{"formula": "carbon dioxide-I", "xc": "HSE06+D3", "calculated band gap [eV]": 8.56}
{"formula": "orthorhombic MnAl6", "sg": "Cmcm, orthorhombic", "case": "uniaxially strained by -2.25% along [001], zero transverse strain", "xc": "HSE06 hybrid DFT", "calculated band gap [eV]": 0.00, "experiment": "unstrained MnAl6 (Cmcm): band gap 0 eV (metallic, no gap)"}
{"formula": "orthorhombic Ge7C", "sg": "Pmm2, orthorhombic", "xc": "LAK", "calculated band gap [eV]": 0.00}
{"formula": "orthorhombic CaCd2O3", "sg": "Cmmm, orthorhombic", "xc": "rev-vdW-DF2", "calculated band gap [eV]": 0.00}
{"formula": "cubic cadmium selenide", "sg": "Fm-3m, cubic", "xc": "AM05", "calculated band gap [eV]": 0.00, "experiment": "CdSe (P63mc): band gap 1.74 eV (300 K)"}
{"formula": "Mo3GaC2", "sg": "P63/mmc", "xc": "HISS", "calculated band gap [eV]": 0.00}
{"formula": "hexagonal KSnAs", "sg": "P6_3mc, hexagonal", "xc": "HSE06@PBE", "calculated band gap [eV]": 0.66, "experiment": "band gap 0.65 eV (powder, diffuse reflectance)"}
{"formula": "orthorhombic KNaCu2S2", "sg": "Pnnm, orthorhombic", "xc": "HSE06 hybrid DFT", "calculated band gap [eV]": 1.42}
{"formula": "orthorhombic Co3In2B2", "sg": "Cmmm, orthorhombic", "xc": "HISS", "calculated band gap [eV]": 0.00}
{"formula": "KInS", "sg": "Cmcm", "xc": "vdW-DF", "calculated band gap [eV]": 0.22}
{"formula": "Ge3Si4C3", "sg": "R3m", "case": "+4.5% uniaxial strain along [11-20], other dimensions held", "xc": "DFT (PBEsol)", "calculated band gap [eV]": 0.00}
{"formula": "triclinic C38H52N2Te2", "sg": "P-1, triclinic", "xc": "HISS", "calculated band gap [eV]": 2.40}
{"formula": "6H-ZnS", "sg": "P63mc", "case": "-1.5% uniaxial strain along [11-20]", "xc": "HSE06 hybrid DFT", "remark": "doubtful: the cell may not be fully relaxed", "calculated band gap [eV]": 3.30, "experiment": "unstrained ZnS (6H, P63mc): band gap 3.84 eV"}
{"formula": "trigonal In2AlN2As", "sg": "P3m1, trigonal", "case": "+2% (0001) biaxial strain, out-of-plane dimension fixed", "xc": "GAM", "calculated band gap [eV]": 0.00}
{"formula": "orthorhombic NbMoSi", "sg": "Pnma, orthorhombic", "xc": "r2SCAN meta-GGA", "calculated band gap [eV]": 0.00}
{"formula": "chalcopyrite silver aluminium sulfide", "sg": "I-42d, tetragonal", "xc": "evGW0@r2SCAN", "calculated band gap [eV]": 3.41, "experiment": "band gap 3.13 eV (chalcopyrite)"}
{"formula": "rhombohedral Hf2ZrSe6", "sg": "R-3, rhombohedral", "xc": "GLLB-SC", "calculated band gap [eV]": 1.13}
{"formula": "Pb3SnMgTe5", "sg": "R3m", "case": "-1% uniaxial strain along [11-20]", "xc": "N12-SX", "calculated band gap [eV]": 0.81}
{"formula": "tetragonal VNi5Cu2", "sg": "I4/mmm, tetragonal", "case": "under biaxial strain of +2.4% in the (001) plane", "xc": "OFR2", "calculated band gap [eV]": 0.00}
{"formula": "LaSiO", "sg": "R-3m", "xc": "PBEsol+D3", "calculated band gap [eV]": 0.44}
{"formula": "orthorhombic FeCo10Ni", "sg": "Pmm2, orthorhombic", "xc": "r2SCAN meta-GGA", "calculated band gap [eV]": 0.00}
{"formula": "monoclinic Ga3S4", "sg": "C2/m, monoclinic", "xc": "HSE06 hybrid DFT", "calculated band gap [eV]": 0.00}
{"formula": "tetragonal Rh4AuCd3", "sg": "P4/mmm, tetragonal", "case": "in the Rh4AuIn3 lattice", "xc": "DFT (PBEsol)", "calculated band gap [eV]": 0.00}
{"formula": "orthorhombic Ba3Ti2O7", "sg": "Imm2, orthorhombic", "xc": "r2SCAN meta-GGA", "calculated band gap [eV]": 2.50}